Calculated properties

formula  symmetry  case  measured  theory  remark  result
CH3 adsorbed on N/Ti-terminated TiN(100)  -  -  -  rev-vdW-DF2  this method missed its lab check on binding energies  free energy of adsorption with harmonic vibrational contributions at 200 °C and 10 Pa -0.68 eV; free energy of adsorption with harmonic vibrational contributions at 300 °C and 10 Pa -0.46 eV; free energy of adsorption with harmonic vibrational contributions at 400 °C and 10 Pa -0.24 eV
an extra Al atom in amorphous Ru80P20  -  relaxed from the largest voids, mean over sites  -  r²SCAN  this method missed its lab check; a learned potential made the glass; other atoms move most in some hops; single hops understate the barrier to diffusion  single-hop diffusion barrier, easiest hop 1.19 eV
cyclic C(CHC)CCCHCH adsorbed on the Ir(111) surface  -  -  -  rev-vdW-DF2  -  shortest C-Ir distance (adsorbate C, surface Ir) 1.98 Å; longest carbon-carbon bond length in the adsorbate 1.47 Å
lithium calcium germanide (LiCaGe₂)  Pnma  axes b < a < c  a = 8.07, b = 3.93, c = 10.77 Å (diffraction, on the paper's own axes)  r²SCAN  -  lattice parameter a 8.033 Å; cell parameter along the b axis 3.907 Å; unit-cell edge length c 10.705 Å
gas-phase reaction WOI4 → WI4 + O  -  -  -  r2SCAN-D4//PBE0-D3(BJ)  not checked against measurements  molar reaction enthalpy at 298 K 562.0 kJ mol⁻¹
amorphous In-Ga-Zn oxide (In:Ga:Zn = 2:1:2)  -  Zn atom (bonded to 4 O; 3.61 Å from the defect) at interstitial H (charge -1; as H on metal; nearest metals In at 1.8 Å, In at 2.0 Å, In at 3.0 Å, Ga at 3.0 Å and Zn at 3.2 Å)  -  LAK on r2SCAN geometries  such values missed their lab check; a learned potential made the glass; usually not the lowest form at this charge  ⁶⁷Zn C_Q -14.4 MHz
t-Hf₀.₂₅Zr₀.₇₅O₂:Gd (P42/nmc) with 12.5% Gd on the cation sublattice and 3.12% charge-compensating V_O on the O sublattice  -  stress-free, one quasi-random Zr21Hf7Gd4O62 cell  -  r²SCAN  the same calculation in r2SCAN+rVV10 missed its lab check; the tetragonal cell is distorted, and is tetragonal only on average  one third of the trace of the static dielectric tensor at fixed strain 35.7; lowest principal static κ at fixed strain 28.2; intermediate principal clamped static permittivity ε^S 36.4; ε_max^S (static, largest principal value) 42.5
the gas-phase abstraction Ru(acac)2(CO)2 + H → Ru(CH3C(O)CHC(CH2)O)(acac)(CO)2 + H2  -  acac: acetylacetonate  -  r2SCAN-D4//ωB97X-D3(BJ)  the same calculation in ωB97M-V missed its lab check on activation energies  enthalpy of the doublet transition state relative to the separated reactants at 298 K -2.3 kJ mol⁻¹
gas-phase reaction ZrMe4 → ZrMe3 + Me  -  -  -  a collision-limit estimate on CCSD(T)//PBE0-D3(BJ)  not checked against measurements  log10 of an upper bound on the high-pressure rate constant in s⁻¹ at 200 °C -16.1; log10 of an upper bound on the high-pressure rate constant in s⁻¹ at 300 °C -10.1; log10 of an upper bound on the high-pressure rate constant in s⁻¹ at 400 °C -5.8
gas-phase reaction CH3CH(CH3)NC(CH3)NC(CH3)CH3 → CH3C(CH3)NC(CH3)NH + CH3CHCH2  -  -  -  PBE0-D3(BJ)  -  absolute value of the TS imaginary frequency 980 cm^-1; C–H distance in the transition state, breaking bond 1.761 Å; C–N distance in the transition state, breaking bond 1.522 Å; N-H separation at the saddle point for the nascent bond 1.126 Å
Si(110) slab with H atoms on the remaining surface sites  -  band of the bend of SiH bonded to three Si (mixed with the rock of BH2 bonded to Si; 7 modes per cell) at the reacting site after the step BH3(g) → BH2* + H* (at two bonded surface atoms (bare Si and bare Si)), 1.3 nm² cell  -  r2SCAN+rVV10  the product may have lower forms  harmonic vibrational frequency (intensity-weighted average) 631 cm^-1; harmonic frequency with H replaced by D 480 cm^-1
an isolated pair of neutral N and Pd atoms  -  lowest electronic state found  -  scalar-relativistic r2SCAN  -  energy of the HOMO with the atoms 0.45 Å apart -5.22 eV; energy of the HOMO with the atoms 0.5 Å apart -4.97 eV; energy of the HOMO with the atoms 0.6 Å apart -4.32 eV; energy of the HOMO with the atoms 0.7 Å apart -4.07 eV; energy of the HOMO with the atoms 0.8 Å apart -4.03 eV; energy of the HOMO with the atoms 0.9 Å apart -4.12 eV